Calculated properties

When CoCuAl3 (P3m1) is calculated with PET-OMat-S (machine-learned potential), the atomic volume is 14.2 Å³/atom.

We ran GGA-PBE on nickeline (NiAs) (P63/mmc) and found that its atomic volume is 14.5 Å³/atom. Experiment gives it a volume of 14.07 Å³/atom (diffraction).